First-principles data

cubic thallium (Fm-3m) (no spin) was studied in DFT (r2SCAN), where its V/N equals 30 Å³ per atom. Measurements on Tl (P63/mmc) find a volume of 28.57 Å³/atom (297 K, diffraction).